Simulation summary

When NiGe2P3 [Cm] is calculated with r2SCAN, the mean atomic volume is 18.4 Å3/atom.
When orthorhombic PtO2F [No. 20] is calculated with optB86b-vdW (remark: doubtful: it includes the strain energy of another functional's geometry), the formation enthalpy is -0.44 eV/atom.
When Bi2RuTiO6 [R-3m] is calculated with PBEsol, the mean atomic volume is 12.4 Å3/atom.
We ran r2SCAN on NaYV3O8 [P3m1] and found that its total magnetic moment per atom is 0.23 Bohr magnetons per atom.
When monoclinic PtI2Br [No. 15] ((001) in-plane biaxial strain of -1%) is calculated with HSE06, the calculated E_g (direct) is 1.058 eV.
We ran r2SCAN on GaBr2I [C2/m] and found that its effective mass of electrons is 0.58 m₀.
When hexagonal Ti4C2PSe [No. 187] is calculated with MACE-MPA-0 (machine-learned potential), the mean atomic volume is 13.0 Å3/atom.
When triclinic C4H6N2Te4 [No. 2] (at 1 gigapascals) is calculated with r2SCAN+D3(BJ)-ATM, the mean atomic volume is 15.3 Å3/atom.
When Ir5Ni3 [I-4m2] is calculated with MACE-MPA-0 (machine-learned potential), the formation enthalpy is 0.04 eV/atom.
We ran PBEsol on BaSrGa2 [P-1] (P-1 order with 67% unlike pairs) (remark: doubtful: the cells may differ in a second way, such as a distortion that only some of them made, so their differences needn't come from the stated change) and found that its D(E) averaged from about 0.4 eV below to about 0.4 eV above E_F is 0.778 states/eV per atom and its energy relative to the ordered Cmcm structure is -2.176 meV per atom.
We ran HSE06 on orthorhombic ordered RbCuS0.5Te0.5 [No. 38] and found that its mean atomic volume is 35.4 Å3/atom.
We ran r2SCAN on tetragonal Ba5Bi2OSe [No. 123] and found that its mean atomic volume is 38.1 Å3/atom.
We ran HSE06 on orthorhombic Sc2LiAgS4 [No. 46] and found that its mean atomic volume is 18.8 Å3/atom.
We ran SCAN on CsFeO6I [P312] (at 5 GPa) and found that its mean atomic volume is 15.5 Å3/atom.
We ran r2SCAN on rhombohedral Cd7Se3Te4 [No. 160] and found that its lattice constant a is 4.512 Å, its length of lattice vector c is 77.29 Å, its calculated density is 5.608 g/cm3, its average distance from each atom to its closest neighbor is 2.730 Å, its shortest Te–X distance (X in the first shell) is 2.804 Å and its maximum distance from Te to its first-shell neighbors is 2.838 Å.
We ran LDA+U on hexagonal AuCuFe2O4 [No. 187] and found that its highest spin magnetic moment among all atomic sites is 4.107 μ_B.
When orthorhombic Sc2GaSb [No. 63] is calculated with MACE-MPA-0 (machine-learned potential), the formation enthalpy is -0.74 eV/atom.
When cubic perovskite barium zirconium oxide (-3% biaxial strain parallel to (110), zero out-of-plane strain) is calculated with PBEsol, the calculated energy gap is 3.17 eV. In experiments on unstrained BaZrO3 (perovskite, Pm-3m), the band gap is 5.0 eV (powder, optical spectroscopy).
We ran HSE12 on triclinic PbSnSe2 [No. 2] and found that its calculated energy gap is 1.19 eV.
We ran TASK on monoclinic ordered Ga2Al1.5In0.5As3Bi [No. 8] and found that its effective mass of electrons is 0.08 m₀.
We ran HSE06 on monoclinic ordered Hf0.5Ti0.5GeO4 [No. 12] (with the lattice vectors of HfSnGe2O8) and found that its calculated E_g (direct) is 2.939 eV.
We ran PBEsol on cubic Pb2ScBiO6 [No. 225] (remark: doubtful) and found that its reciprocal of the direction-averaged inverse hole effective mass is 1.538 m₀.
We ran HSEsol on trigonal W2Ru7Co [No. 156] and found that its calculated energy gap is 0.00 eV.
We ran PBEsol on tetragonal RuTiTaO6 [No. 102] and found that its D(E) averaged from about 0.4 eV below to about 0.4 eV above E_F is 0.331 states/eV per atom, its electron spin polarization in an energy window around E_F is -47.92 % and its highest spin magnetic moment among all atomic sites is 0.736 μ_B.